Calculated properties

Within r²SCAN, Mn2ScMoO6 [R3] is found to have a largest atom-resolved magnetic moment of 3.99 Bohr magnetons, a spontaneous magnetization of 0.00 T and an E(lowest non-FM order) − E(FM) of -54.5 meV per magnetic atom. V2TcO6 [C2/m] was studied in r²SCAN (remark: the magnetic order is undecided), where its largest atom-resolved magnetic moment equals 1.56 Bohr magnetons, its spontaneous magnetization equals 0.63 T, its abs((N_↑ − N_↓)/(N_↑ + N_↓)) at E_F equals 100 % and its E(lowest non-FM order) − E(FM) equals 4 meV per magnetic atom. Within r²SCAN, RuIrO4 [I41md] is found to have a largest atom-resolved magnetic moment of 0.68 Bohr magnetons, a spontaneous magnetization of 0.00 T, an abs((N_↑ − N_↓)/(N_↑ + N_↓)) at E_F of 0.0 % and an E(lowest non-FM order) − E(FM) of -34.5 meV per magnetic atom. Within r²SCAN, Ag2FeSnSe4 [I-42m] is found to have a largest atom-resolved magnetic moment of 3.32 Bohr magnetons, a spontaneous magnetization of 0.00 T and an E(lowest non-FM order) − E(FM) of -17 meV per magnetic atom. RbCrCl4 [P4/mmm] was studied in r2SCAN+U, where its largest atom-resolved magnetic moment equals 2.72 Bohr magnetons, its spontaneous magnetization equals 0.00 T and its E(lowest non-FM order) − E(FM) equals -39 meV per magnetic atom. LiNi2(PO4)2 [Amm2] was studied in r²SCAN, where its largest atom-resolved magnetic moment equals 1.65 Bohr magnetons, its spontaneous magnetization equals 0.34 T, its abs((N_↑ − N_↓)/(N_↑ + N_↓)) at E_F equals 9 % and its E(lowest non-FM order) − E(FM) equals 10.6 meV per magnetic atom. Within r²SCAN, MnThF6 [Cmmm] is found to have a largest atom-resolved magnetic moment of 4.41 Bohr magnetons, a spontaneous magnetization of 0.00 T and an E(lowest non-FM order) − E(FM) of -4 meV per magnetic atom. Within r²SCAN, perovskite gadolinium scandate is found to have a largest atom-resolved magnetic moment of 6.85 Bohr magnetons, a spontaneous magnetization of 0.00 T and an E(lowest non-FM order) − E(FM) of -2 meV per magnetic atom. In the lab, Mn2Mo3O8 (P63mc) shows an ordered moment of 4.3 μB (for Mn, 4.2 K, neutron powder diffraction). Mn2Mo3O8 [P63mc] was studied in r²SCAN (remark: the magnetic order is undecided), where its largest atom-resolved magnetic moment equals 4.07 Bohr magnetons, its spontaneous magnetization equals 0.00 T and its E(lowest non-FM order) − E(FM) equals -20 meV per magnetic atom. Within r2SCAN+U, Pb2FeVO6 [I4mm] is found to have a largest atom-resolved magnetic moment of 3.70 Bohr magnetons, a spontaneous magnetization of 0.00 T and an E(lowest non-FM order) − E(FM) of -13.1 meV per magnetic atom. When CuCr2O4 (I41/amd) is measured, the ordered moment is 2.61 μB (for Cr, the total of its ferrimagnetic and antiferromagnetic components, at 2 K, by neutron diffraction, on a powder) and the saturation moment per atom is 0.071 μB (tetragonally distorted normal spinel, approximate value). Within r2SCAN+U, copper chromite (CuCr2O4) [I41/amd] is found to have a largest atom-resolved magnetic moment of 2.40 Bohr magnetons and a spontaneous magnetization of 0.82 T. Li2NiAlO4 [P2/m] was studied in r2SCAN+U, where its largest atom-resolved magnetic moment equals 0.96 Bohr magnetons, its spontaneous magnetization equals 0.18 T and its E(lowest non-FM order) − E(FM) equals 2 meV per magnetic atom. Within PBE, TiMnIr2 [Fm-3m] is found to have a largest atom-resolved magnetic moment of 3.70 Bohr magnetons, a spontaneous magnetization of 0.97 T, an abs((N_↑ − N_↓)/(N_↑ + N_↓)) at E_F of 20 % and an E(lowest non-FM order) − E(FM) of 23 meV per magnetic atom. Measurements on MnTe (P63/mmc) find an ordered moment of 5 μB (NiAs type, for Mn). α-MnTe [P63/mmc] was studied in r²SCAN, where its largest atom-resolved magnetic moment equals 4.38 Bohr magnetons, its spontaneous magnetization equals 0.00 T and its E(lowest non-FM order) − E(FM) equals -151.1 meV per magnetic atom. FePtSi [Pnma] was studied in r²SCAN, where its largest atom-resolved magnetic moment equals 2.64 Bohr magnetons, its spontaneous magnetization equals 0.00 T, its abs((N_↑ − N_↓)/(N_↑ + N_↓)) at E_F equals 0.0 % and its E(lowest non-FM order) − E(FM) equals -17 meV per magnetic atom. RbMn2Be2As3 [P4mm] was studied in r2SCAN+rVV10, where its largest atom-resolved magnetic moment equals 3.81 Bohr magnetons, its spontaneous magnetization equals 0.00 T and its E(lowest non-FM order) − E(FM) equals -446.2 meV per magnetic atom. Li5Fe2N4 [I222] was studied in PBE, where its largest atom-resolved magnetic moment equals 2.13 Bohr magnetons and its spontaneous magnetization equals 0.00 T. Eu3Lu4O9 [C2/m] was studied in r²SCAN (remark: the magnetic order is undecided), where its largest atom-resolved magnetic moment equals 6.65 Bohr magnetons, its spontaneous magnetization equals 0.00 T, its abs((N_↑ − N_↓)/(N_↑ + N_↓)) at E_F equals 0.0 % and its E(lowest non-FM order) − E(FM) equals -2 meV per magnetic atom. Within r²SCAN, Mn2FeCrO6 [R3] is found to have a largest atom-resolved magnetic moment of 3.78 Bohr magnetons, a spontaneous magnetization of 0.00 T and an E(lowest non-FM order) − E(FM) of -165 meV per magnetic atom. barium iron tantalate (Ba2FeTaO6) [Cmmm] was studied in r2SCAN+U, where its largest atom-resolved magnetic moment equals 3.93 Bohr magnetons, its spontaneous magnetization equals 0.00 T and its E(lowest non-FM order) − E(FM) equals -164 meV per magnetic atom. Experimentally, Cr2TeO6 (P42/mnm) has an ordered moment of 2.45 μB (for Cr, 4.2 K). Cr2TeO6 [P42/mnm] was studied in PBE, where its largest atom-resolved magnetic moment equals 2.24 Bohr magnetons, its spontaneous magnetization equals 0.00 T and its E(lowest non-FM order) − E(FM) equals -74 meV per magnetic atom. Ca3Fe9O16 [Cm] was studied in r2SCAN+U (remark: the magnetic order is undecided), where its largest atom-resolved magnetic moment equals 4.01 Bohr magnetons, its spontaneous magnetization equals 0.56 T and its E(lowest non-FM order) − E(FM) equals -33 meV per magnetic atom. Within r²SCAN, Mn2Ni2Al [I4/mmm] is found to have a largest atom-resolved magnetic moment of 3.59 Bohr magnetons, a spontaneous magnetization of 0.00 T, an abs((N_↑ − N_↓)/(N_↑ + N_↓)) at E_F of 0.0 % and an E(lowest non-FM order) − E(FM) of -130.5 meV per magnetic atom. RbMnO2 [P-62c] was studied in r²SCAN (remark: the magnetic order is undecided), where its largest atom-resolved magnetic moment equals 3.20 Bohr magnetons, its spontaneous magnetization equals 0.54 T and its abs((N_↑ − N_↓)/(N_↑ + N_↓)) at E_F equals 100 %.